Computed values

manganese aluminum boride MAB phase (space group Cmmm, #65) / r2SCAN / magnetic moment: 0.19 μB per atom
TiCuAu (space group I4mm, #107) / PBEsol / magnetic moment: 0.10 μB per atom
VHgBr4 (space group C2/m, #12) / r²SCAN+rVV10 (remark: not the ground state) / magnetic moment: 0.50 μB per atom
FePtPdCu (space group F222, #22) / HSE06 / magnetic moment: 1.06 μB per atom
CoCd3O4 (space group Pmmm, #47) / HSE06 / magnetic moment: 0.00 μB per atom
BaNiZnF6 (space group P312, #149) / RS-DDH / magnetic moment: 0.22 μB per atom
Y3MoO6 (space group R-3) / LAK / magnetic moment: 0.30 μB per atom
LaFeF6 (space group Fm-3m, #225), +1.6% biaxial strain parallel to (110), zero out-of-plane strain / SCAN / magnetic moment: 0.62 μB per atom
CaFeOS (space group P2_1, #4), +1.2% (100) biaxial strain / r2SCAN / magnetic moment: 0.00 μB per atom
Cu2SnSiO6 (space group Pmm2, #25), at the lattice parameters of Cu2SnGeO6 / PBEsol / magnetic moment: 0.20 μB per atom
VZn3 (space group Cmcm, #63) / LDA / magnetic moment: 0.14 μB per atom
Mn2CoAl (space group F-43m, #216), uniaxially strained by -0.5% along [001] / r2SCAN / magnetic moment: 2.00 μB per atom; vs experiment: unstrained Mn2CoAl (F-43m): saturation moment per atom 0.4825 μB (polycrystal, spontaneous magnetisation from isotherms at 2 K up to 10 T)
Ti2NiAg (space group P4/mmm), on the lattice of Sc2NiAg / WC / magnetic moment: 0.39 μB per atom
VFe3 (space group Pm-3m, #221) / r²SCAN-L (remark: doubtful) / magnetic moment: 1.19 μB per atom
ErMo5 (space group P4/mmm, #123) / r2SCAN / magnetic moment: 0.49 μB per atom
AgScMnCl6 (space group P312, #149), at the lattice parameters of KScMnCl6 / HSE06 / magnetic moment: 0.56 μB per atom
Mn2CoIn (space group F-43m, #216), -1.5% biaxial strain parallel to (111), zero out-of-plane strain / r²SCAN+rVV10 (remark: not the ground state) / magnetic moment: 2.02 μB per atom; vs experiment: unstrained Mn2CoIn (F-43m): saturation moment per atom 0.475 μB (polycrystal, 5 K, SQUID)
MnPd2PtO6 (space group Cmmm, #65), +1.5% biaxial strain parallel to (001), zero out-of-plane strain / r2SCAN / magnetic moment: 0.46 μB per atom
Ni3AgN (space group Pm-3m, #221), +3% (001) biaxial strain / r2SCAN / magnetic moment: 0.25 μB per atom
Ni2SnPbO6 (space group R3, #146) / r2SCAN / magnetic moment: 0.40 μB per atom
K2YCoO4 (space group Pm) / r2SCAN / magnetic moment: 0.00 μB per atom
Ba2V3O9 (space group P2_1, #4), +0.5% (001) biaxial strain / r²SCAN+rVV10 / magnetic moment: 0.07 μB per atom
TiNbMoCo (space group F-43m) / LDA / magnetic moment: 0.00 μB per atom
NiCoS2 (space group P-4m2, #115), uniaxially strained by +1.5% along [100] / mBEEF / magnetic moment: 0.08 μB per atom
Y2Mn2CSi2 (space group C2/m, #12), pressurized to 1.5 GPa / HISS / magnetic moment: 1.12 μB per atom
Mn2GeSe4 (space group Cmmm, #65), at the lattice parameters of Mn2SnSe4 / optB86b-vdW / magnetic moment: 0.00 μB per atom
MnIn (space group Pm-3m) / LDA (remark: not the ground state) / magnetic moment: 0.00 μB per atom
TaFe2Rh (space group I4/mmm, #139), at the lattice parameters of CrFe2Rh / vdW-DF-cx+SOC / magnetic moment: 0.30 μB per atom
Ir2Au (space group Fd-3m, #227) / r2SCAN / magnetic moment: 0.48 μB per atom
ZrVCu (space group Imma, #74), at the lattice parameters of ZrVIr / SCAN (remark: doubtful: the cells may be in different spin or electronic states, so their differences needn't come from the stated change) / magnetic moment: 0.47 μB per atom
LiMoCl6 (space group R-3, #148) / r2SCAN / magnetic moment: 0.12 μB per atom
MnTe2 (space group P-3m1), on the lattice of VTe2 / rVV10+SOC / magnetic moment: 0.94 μB per atom